With r2SCAN+SOC, we obtain for Cu2 Hf4 La1 N8 Y1 (space group Amm2) a V/N of 12.3 Å³/atom. With r2SCAN+D3(BJ), we obtain for an isolated sheet of Hf2 Se8 Ti1 Zr1 (space group P2) (1-layer slab) a heat of formation of -1.40 eV/atom. Calculations on Ga3 Rh1 Sn2 Y3 (space group P-62m) with GGA-PBEsol yield a heat of formation of -0.78 eV/atom. Calculations on a substitutional gold impurity at the lithium site (Au_Li) (4-fold site) in lithium oxide (space group Pnma) (on 1 of 32 sublattice sites) with LDA (remark: doubtful: it includes the strain energy of another functional's geometry) yield a substitution energy E_sub of 4.46 eV. With HISS, we obtain for a substitutional tellurium impurity at the zinc site (Te_Zn) in wurtz-stannite copper zinc silicon sulfide (on 1 of 4 sublattice sites) a theoretical maximum gap around the Fermi energy of 2.198 eV and a theoretical electronic gap between occupied and empty levels of 2.198 eV. In experiments on undoped Cu2ZnSiS4 (orthorhombic, wurtzite-derived, Pmn21), the band gap is 3.04 eV. Calculations on an isolated sheet of germanium diiodide (space group P63mc) (1-layer slab) with HSE yield a theoretical direct band gap of 3.211 eV and a directionally averaged hole effective mass (harmonic mean) of 0.757 mₑ. In the lab, bulk GeI2 (P-3m1) shows a band gap of 2.59 eV (optical measurement). Calculations on Ge2 Hf1 Ni2 (space group P4/nmm) with GGA-PBEsol yield a heat of formation of -0.55 eV/atom. With r²SCAN, we obtain for Cs2 F6 Ir1 K1 (space group Fm-3m) a heat of formation of -2.56 eV/atom. With GGA-PBEsol, we obtain for the (101) surface of Zr2Nb2Pd (space group I4/mmm) (6.5 Å film) a theoretical E_gap of 0.00 eV. Calculations on a slab cut parallel to the (100) plane of C5 Ta4 W1 (parent-cubic {211} orientation, thickness of about 14 Å, with replacement of the outermost tantalum by hafnium) with HSE yield a D(E) averaged from about 0.2 eV below to about 0.2 eV above E_F of 0.257 states/eV per atom. With PET-OMat-S (machine-learned potential), we obtain for a substitutional tin impurity at the antimony site (Sn_Sb) in Ga1 In4 P3 Sb2 (space group F222) (on 1 of 6 sublattice sites) a substitution energy E_sub of 0.52 eV. Calculations on a substitutional yttrium impurity at the iridium site (Y_Ir) in Ge4 Ir1 (space group P3121) (on 1 of 6 sublattice sites) with optB88-vdW (remark: doubtful: it includes the strain energy of another functional's geometry) yield a substitution energy E_sub of 1.22 eV. Calculations on Hf4Bi3Sb5 (space group Fmm2) with OFR2 yield a heat of formation of -0.28 eV/atom. Calculations on the (001) surface of ordered Ta0.2Nb0.8 (space group I4/m) (6.5 Å thick film) with HSE (remark: doubtful: it includes the strain energy of another functional's geometry) yield a surface energy σ of 2.74 J/m². Calculations on Hf1 O1 Zr3 (space group Pm-3m) with MACE-MPA-0 (machine-learned potential) yield a V/N of 18.8 Å³/atom. Calculations on the (100) surface of Ag5 Pt7 (space group P2/m) (11.9 Å thick film) with BLYP (remark: doubtful: it includes the strain energy of another functional's geometry) yield a surface energy σ of 0.99 J/m². With PET-OMat-S (machine-learned potential), we obtain for AlGaTe5 (space group I-4) an isotropic shear modulus μ (Hill approximation) of 16.48 GPa, a modulus of elasticity (Hill average) of 35.93 GPa, a highest phonon frequency at q = 0 for the cell used in the calculation of 312.2 1/cm, a ΔH_mix relative to Ga2Te5 (I4/m) and Al2Te5 (I4/m) of 0.387 meV atom⁻¹, a polycrystalline Poisson's ratio ν (Hill average) of 0.090 and a v_L (polycrystal) of 2.676 km s⁻¹. With r2SCAN+D3(BJ)-ATM, we obtain for an isolated sheet of P1 S1 Y1 Zn1 (space group R-3m) (1-layer slab) a heat of formation of -1.38 eV/atom. With HSE03, we obtain for the (001) surface of pseudobrookite Sc2TiO5 (15.0 Å thick film) a theoretical direct band gap of 4.722 eV. With LDA, we obtain for a neutral native scandium interstitial (Sc_i) in discandium carbide (space group R-3m) (36-atom host supercell) a D(E) averaged from about 0.4 eV below to about 0.4 eV above E_F of 0.774 states/eV per atom. Calculations on a (10-11) film of Cr2Pd2C (about 7 Å thick (on the ordered crystal's own axes), with Ti for the outermost Cr) with PBEsol+DMFT yield a largest persistent d-electron local moment in the paramagnet of 0.405 μB, a maximum instantaneous local moment of a d shell of 1.990 μB and a ratio of the quasiparticle effective mass to the band mass of 1.276. Calculations on the (110) surface of Al1 Pt5 (space group C2/m) (10.9 Å thick film) with HSE yield a D(E) averaged from about 0.2 eV below to about 0.2 eV above E_F of 0.581 states/eV per atom. With r²SCAN, we obtain for neutral hydrogen in an interstitial position (H_i) in Ge1 O5 Sn1 Sr1 (space group C2/c) (32-atom host supercell, chemical potentials taken from the elemental phases) (remark: doubtful: it includes the strain energy of another functional's geometry) a defect formation energy of 1.82 eV. Calculations on the (100) surface of plutonium oxyfluoride (space group P4/nmm) (5.9 Å thick film) with GGA-PBEsol (remark: doubtful) yield a work function of 2.37 eV.